Q: What does rev-vdW-DF2 give for a sheet of Sn2SSe (+2.4% uniaxial strain along a shortest lattice vector, other dimensions held) (remark: doubtful)?
A: The ionization potential is 4.58 eV.

Q: What does PBE give for CuAu I?
A: The volume per atom is 15.0 Å3/atom.
Measurements on CuAu (P4/mmm) find a volume of 14.39 Å³/atom (diffraction).

Task: estimate the PBEsol result for rock-salt sodium bromide (at 4.5 GPa).
Answer: harmonic mean of the directional hole effective masses 0.821 m_e

Q: What does r2SCAN give for colquiriite-type LiCaCrF6 (spins alternating (0001) planes)?
A: The maximum local spin moment is 2.846 μ_B and the total energy with respect to the ferromagnetically initialized calculation is 0.00 meV per Cr atom.

Task: estimate the PBEsol result for NbRu3O8 [#148].
Answer: theoretical band gap 0.00 eV

Task: estimate the MACE-MPA-0 (machine-learned potential) result for Nb2S5 [I4/mmm] (remark: without LO-TO splitting).
Answer: ω_max(Γ) 442 cm-1

Q: What does LDA give for Ga6N5As [#155] (at 4.5 GPa)?
A: The theoretical band gap is 0.29 eV.

Task: estimate the PBE result for HfVO4 [#119].
Answer: magnetic moment 0.17 μB per atom